IrCo<sub>5</sub>Al<sub>2</sub> in #38 by MACE-MPA-0 (machine-learned potential) -> softest optical mode frequency at q = 0 (negative if unstable) 72.42 cm^-1
K<sub>2</sub>S<sub>3</sub> in #36, +2.4% uniaxial strain along [100] by SevenNet-0+D3(BJ) (machine-learned potential) -> mean atomic volume 25.9 Å^3/atom [measured: unstrained K2S3 (Cmc21): volume 27.08 Å³/atom (diffraction)]
Sr2SnO4 in Fddd by LDA -> calculated energy gap 2.42 eV [measured: Sr2SnO4 (Cmce): optical gap 4.6 eV (roughly, at an unstated temperature, by optical absorption)]
C<sub>13</sub>H<sub>6</sub>F<sub>3</sub>I<sub>2</sub>N in #19 by HSE06+D3 -> mean atomic volume 14.2 Å^3/atom [measured: volume 13.91 Å³/atom (120 K, diffraction)]
Ru<sub>3</sub>CoAl<sub>4</sub> in #139 by PBEsol -> mean atomic volume 12.8 Å^3/atom
Ca<sub>3</sub>Cr<sub>2</sub>O<sub>7</sub> in #139 by HSE06 (remark: not the ground state) -> magnetic moment 0.33 μ_B/atom
SrCuBi in P-6m2 by WC -> formation energy -0.53 eV per atom
HfTa<sub>3</sub>W<sub>4</sub> in #123 by BLYP (remark: doubtful: it includes the strain energy of another functional's geometry) -> formation energy -0.02 eV per atom
Ag4C4N4Te3S in Pm by evGW0@r²SCAN -> calculated energy gap 3.11 eV
RaAg<sub>2</sub>SiS<sub>4</sub> in #23, on the lattice of RaAg2SiSe4 by r2SCAN -> calculated smallest valence-to-conduction band gap at the same k-point 2.100 eV
MgZn<sub>2</sub>S<sub>3</sub> in #164 by HSE06 -> calculated smallest valence-to-conduction band gap at the same k-point 1.546 eV
Cd<sub>4</sub>HgO<sub>5</sub> in #12 by OFR2 (remark: doubtful: the average over energy may be far from the value at the Fermi level itself, and can even change the other way) -> density of states within about 0.2 eV of the Fermi energy 0.297 states/eV per atom
Hf<sub>2</sub>V<sub>3</sub>Co in #166, at 15 GPa by WC -> density of states within about 0.2 eV of the Fermi energy 0.831 states/eV per atom
Ca<sub>2</sub>Ni<sub>3</sub>CuGaSi in #156 by PBEsol -> mean atomic volume 17.2 Å^3/atom
Sb<sub>2</sub>SSe<sub>2</sub> in #160 by r²SCAN+D3(BJ) -> electron effective mass m* 0.22 m_e
CuInTe<sub>2</sub> in #160 by r2SCAN -> v<sub>t</sub> (polycrystal) 1.792 km/s, θ<sub>D</sub> from elastic constants 191.8 K [measured: CuInTe2 (I-42d): transverse speed of sound 1.853 km/s (polycrystal, 295 K, ultrasonic pulse-echo), Debye temperature 191 K (calorimetric, low-temperature heat capacity)]
CaCoNiPb<sub>2</sub> in #131 by WC -> density of states within about 0.2 eV of the Fermi energy 0.675 states/eV per atom, spin polarisation in the vicinity of the Fermi level -9.05 %, max. atomic spin moment m<sub>s</sub> 1.055 μB
As4S3Te3, sheet, -1.5% biaxial strain in its plane by LDA -> electron effective mass m* 0.23 m_e
TiFe4In in F-43m by PBEsol (remark: doubtful) -> magnetic moment 0.99 μ_B/atom
Sc<sub>5</sub>CoGa<sub>4</sub> in #123, -1% biaxial strain in the (001) plane by PBEsol -> mean atomic volume 17.4 Å^3/atom
Fe<sub>2</sub>PtMn<sub>3</sub>Ni<sub>2</sub> in #160, on the lattice of Fe2CoMn3Ni2 by PBEsol -> avg. NN distance r<sub>NN</sub> 2.375 Å, average nearest-neighbor distance at the 12-coordinate Pt site 2.527 Å
ZrPdAgTl in #216 by PBEsol -> density of states within about 0.2 eV of the Fermi energy 0.381 states/eV per atom, ⟨v<sub>F</sub>⟩ 5.183 10⁵ m/s
MoPtGa in #65 by r2SCAN -> cell parameter a 3.876 Å, b 11.77 Å, lattice parameter c 4.011 Å, ρ 13.10 g/cm³, avg. NN distance r<sub>NN</sub> 2.607 Å, distance from molybdenum to the closest atom in its first coordination shell 2.516 Å
tetragonal SrMoO<sub>4</sub>, at 12 GPa by DSH -> calculated smallest valence-to-conduction band gap at the same k-point 6.714 eV